DFT results

We ran GFN1-xTB (tight binding) on ordered Ga₀.₅Al₀.₅As in Cm, #8 (uniaxial strain ε = +1.6% along [100]) and found that its strain energy is 1.623 meV per atom and its σ (uniaxial, tension positive) is 1.424 GPa.

When TiSiN in I-4m2 is calculated with DFT (PBE), the formation energy is -0.5 eV per atom.

When Zn₂Ga₂O₅ in P6₃/mmc, #194 is calculated with SevenNet-l3i5 (machine-learned potential), the cell volume per atom is 11 Å³ per atom.

We ran DFT (PBE) on a 2D sheet of GeO and found that its average distance from each atom to its closest neighbor is 2.098 angstrom, its thickness d from the bottommost to the topmost atom is 2.114 angstrom, its cell parameter a is 3.624 angstrom and its average distance from the Ge site to its 4 nearest neighbors is 2.098 angstrom.

When 2H-AgAlO₂ (+1.5% isotropic strain within the (0001) plane) is calculated with DFT (PBEsol), the cell parameter a is 2.925 angstrom, the c-axis length is 12.13 angstrom, the crystallographic density Dx is 6.166 g/cm^3, the average distance from each atom to its closest neighbor is 1.973 angstrom, the minimum first-shell distance around Al is 1.936 angstrom and the d_max from Al to its first coordination shell is 1.936 angstrom. Experimentally, unstrained AgAlO2 (P63/mmc) has a = 2.896, c = 12.219 Å (structure determination).

When ordered Mg₀.₂₅Zn₀.₇₅O in P4̄3m, #215 (uniaxial strain ε = +3% along [001]) is calculated with DFT (PBE), the cell volume per atom is 12 Å³ per atom.

When LaBi₂FeO₆ in R3, #146 (at 10 gigapascals) is calculated with LAK, the maximum local spin moment is 4.105 μB.

We ran LAK on WO₃ in P4/nmm, #129 and found that its bulk modulus K is 156 GPa. In experiments on WO3 (P21/c), the bulk modulus is 27 GPa.

When W2Mo2Se3Te5 in P3m1 (+1% uniaxial strain along [0001]) is calculated with GLLB-SC, the hole effective mass (harmonic mean over directions) is 0.716 mₑ.

When InGa₂N₃ in I4̄m2, #119 (uniaxial strain ε = +1% along [001]) is calculated with GFN1-xTB (tight binding), the strain energy is 0.354 meV per atom and the σ (uniaxial, tension positive) is 0.795 GPa.

We ran DFT (PBEsol) on InAlN2 in P3m1 (+1% uniaxial strain along [0001]) and found that its lowest optical phonon frequency at Γ (imaginary shown as negative) is 142.1 cm⁻¹.

We ran PBE+U on Y2NiSi4O12 in C2/m and found that its cell volume per atom is 13 Å³ per atom.

We ran GW (G0W0@PBE) on SiO2 in P6222 and found that its computed electronic band gap is 8.7 eV. Experiment gives SiO2 (phase not stated) a band gap of 9.0 eV (300 K).

When CdSiMoO6 in P312 (+1.2% uniaxial strain along [1-100]) is calculated with BLYP, the cell volume per atom is 12 Å³ per atom.

When ordered Sr₀.₅Ca₀.₅TiO₃ in P4/mmm, #123 (in the unit cell of SrCaHf₂O₆) is calculated with rSCAN (remark: doubtful), the electron effective mass is 0.70 mₑ.

When ZrAlC₂ in P4/mmm, #123 is calculated with r2SCAN meta-GGA, the elastic-constant Debye temperature TD is 675.3 K.